DFT results

| compound | symmetry | system | method | remark | computed smallest valence-to-conduction band gap at the same k-point [eV] | measured |
|---|---|---|---|---|---|---|
| paraelectric LN | - | - | HSE06@PBE | - | 4.613 | LiNbO3 (R3c): smallest direct gap 3.9 eV (single crystal, 298 K, direct transition) |
| Ta2AgLaO7 | I-4m2 | +2% uniaxial strain along [110], other dimensions held | DFT (PBE) | - | 1.569 | - |
| BiSbSe2Te | R3m | - | PBE+D3(BJ) | - | 0.352 | BiSbSe2Te (tetradymite solid solution, R-3m): band gap 0.3 eV (77 K, scanning tunneling spectroscopy) |
| beta-silicon nitride | - | -1.5% biaxial strain in the (0001) plane | HSE06@PBE | - | 5.815 | unstrained Si3N4 (γ, spinel, Fd-3m): band gap 5.05 eV (direct) |
| MgO | Fm-3m | -1.6% biaxial strain in the (111) plane | HSE06@PBE | - | 6.463 | unstrained MgO (Fm-3m): band gap 7.67 eV (ground-state structure, not zinc-blende) |
| AlIn5P3As3 | P3m1 | +1.8% shear strain between [11-20] and [1-100] | PBE+D3(BJ) | - | 0.296 | - |
| wurtzite cadmium selenide | - | -2.4% biaxial strain in the (0001) plane | hybrid DFT (HSE06) | - | 1.130 | unstrained CdSe (P63mc): band gap 1.7 eV (bulk) |
| Lu2Ge2O5 | P-3m1 | at 8 GPa | DFT (PBE) | - | 0.775 | - |
| TiZrPbSrO6 | P4mm | +1.5% uniaxial strain along [001] | hybrid DFT (HSE06) | - | 3.877 | - |
| Cu2Ba4O3Se3 | Cm | on the lattice of Ba4Cu2O3S3 | HSEsol | - | 0.972 | - |
| Zn3CdS4 | P3m1 | - | DFT (r2SCAN) | - | 2.091 | Cd0.25Zn0.75S (alloy, P63mc): band gap 3.2 eV (film, optical absorption) |
| Mg2SeTe | R3m | - | hybrid DFT (HSE06) | - | 2.603 | - |
| Al2GaIn2P5 | Cm | - | optB88-vdW | - | 1.820 | - |
| CO2 | Pccn | - | HSE06@PBE | - | 8.170 | - |
| Al5YN6 | P2/m | - | MS2 | - | 2.219 | - |
| GaInPAs | P3m1 | +1% biaxial strain in the (11-20) plane | WC | doubtful: the gap is so narrow that the bands may be crossed or inverted | 0.087 | - |
| Al2YLaO6 | R32 | +2.4% biaxial strain in the (0001) plane | GW (G0W0@PBEsol) | - | 6.901 | - |
| Sn2PtS4Se2 | P3m1 | at 2 GPa | DFT (r2SCAN) | - | 1.358 | - |
| Al3NP2 | P3m1 | on the lattice of Ga3NP2 | PBE0 | - | 1.610 | - |
| 6H-cadmium(II) iodide | P-3m1 | - | DFT (LDA) | - | 2.113 | CdI2 (P63mc): smallest direct gap 3.8 eV (at an unstated temperature, by optical reflectivity, on a single crystal) |
| TiZrSr2O6 | P4/mcc | - | DFT (PBE) | - | 2.707 | - |
| lithium strontium orthosilicate (Li2SrSiO4) | P3121 | +2.25% shear strain between [11-20] and [1-100] | DFT (PBEsol) | - | 4.906 | - |
| w-boron nitride | P63mc | - | DFT (PBE) | - | 8.325 | BN (hexagonal (layered), P63/mmc): smallest direct gap 6.42 eV (film, 300 K, photocurrent excitation spectroscopy) |
| SnSi5Ge6 | Pmm2 | -0.75% uniaxial strain along [010] | DFT (PBEsol) | - | 0.223 | - |
| ZnRb2SeSO6 | R-3m | - | hybrid DFT (HSE06) | - | 5.682 | - |
| BeBa2O3 | Cmce | - | PBE0@PBE | - | 5.258 | - |
| rhombohedral BiAlO3 | R3c | -1.5% biaxial strain in the (0001) plane | HSE06@PBE | - | 4.036 | - |
| Cd8SSe7 | Pm | +1.5% shear strain between [100] and [010] | DFT (LDA) | - | 0.496 | - |
| GeSe2 | Ibam | - | rev-vdW-DF2 | - | 0.773 | GeSe2 (P21/c): band gap 2.5 eV (crystalline) |
| zinc-blende InP | F-43m | +3.6% shear strain between [110] and [001] | GW (G0W0@PBE) | - | 1.060 | unstrained InP (zinc-blende, F-43m): band gap 1.29 eV |
| wurtzite AlN | P63mc | -0.8% biaxial strain in the (10-10) plane | DFT (PBEsol) | - | 4.150 | unstrained AlN (P63mc): band gap 6.02 eV (298 K, direct) |
| Pb4Zr2Sb2O13 | Imm2 | -3.6% uniaxial strain along [100] | PBE0@PBE | - | 4.089 | - |